DFT results

1. MoSe₆ICl₆ (P-1): hybrid DFT (HSE06) calculated min. direct gap 0.91 eV
2. FrGaSe2 (C2/c): hybrid DFT (HSE06) calculated min. direct gap 3.41 eV, calculated energy gap including spin-orbit interaction 3.32 eV, calculated smallest same-k valence-to-conduction gap with SOC 3.32 eV
3. Sr₄PbCeO₈ (P2/m): hybrid DFT (HSE06) calculated min. direct gap 3.27 eV, calculated energy gap including spin-orbit interaction 3.06 eV, calculated smallest same-k valence-to-conduction gap with SOC 3.27 eV
4. MgSe (Pmmn): hybrid DFT (HSE06) calculated min. direct gap 3.62 eV, calculated energy gap including spin-orbit interaction 3.55 eV; vs measured: MgSe (zinc blende, F-43m): band gap 4.05 eV (300 K); MgSe (zincblende, F-43m): band gap 4.0 eV
5. Cs₃Ca₂PaO₆ (C2/m): hybrid DFT (HSE06) calculated min. direct gap 4.23 eV, calculated energy gap including spin-orbit interaction 3.94 eV, calculated smallest same-k valence-to-conduction gap with SOC 3.95 eV
6. CaAg2HfF8 (Pmmm): DFT (r2SCAN) calculated min. direct gap 3.01 eV, calculated energy gap including spin-orbit interaction 2.88 eV
7. BaLaGaSe4 (P21/m): hybrid DFT (HSE06) calculated min. direct gap 2.24 eV, calculated energy gap including spin-orbit interaction 1.89 eV
8. Fe₈O₉ (P-1): hybrid DFT (HSE06) calculated min. direct gap 1.83 eV
9. Pb₂GeS₄ (P2₁/c): r²SCAN+rVV10 calculated min. direct gap 2.32 eV, calculated energy gap including spin-orbit interaction 1.92 eV; vs measured: band gap 2.29 eV (α, monoclinic)
10. Ag2WO4 (Pnnm): hybrid DFT (HSE06) calculated min. direct gap 2.92 eV, calculated energy gap including spin-orbit interaction 2.85 eV, calculated smallest same-k valence-to-conduction gap with SOC 2.86 eV; vs measured: Ag2WO4 (Fd-3m): band gap 3.21 eV (powder, diffuse reflectance); Ag2WO4 (β): optical gap 2.93 eV (powder, UV-vis diffuse reflectance)
11. Li₂MnV(PO₄)₂(OH)₂ (P-1): hybrid DFT (HSE06) calculated min. direct gap 2.74 eV
12. (H3O)4(SO4)2·9H2O (Cm): hybrid DFT (HSE06) calculated min. direct gap 7.24 eV, calculated energy gap including spin-orbit interaction 7.24 eV
13. Ba3CaRe2O9 (P-3m1): hybrid DFT (HSE06) calculated min. direct gap 1.06 eV
14. Na₂Tm₂B₂TeO₁₀ (P2₁/c): hybrid DFT (HSE06) (remark: 4f levels left out) calculated min. direct gap 5.12 eV, calculated energy gap including spin-orbit interaction 5.08 eV, calculated smallest same-k valence-to-conduction gap with SOC 5.12 eV
15. RaAg₂O₄ (I4₁/a): DFT (r2SCAN) calculated min. direct gap 1.31 eV, calculated energy gap including spin-orbit interaction 1.19 eV
16. K₃NaFeCl₆ (C2/c): hybrid DFT (HSE06) calculated min. direct gap 3.92 eV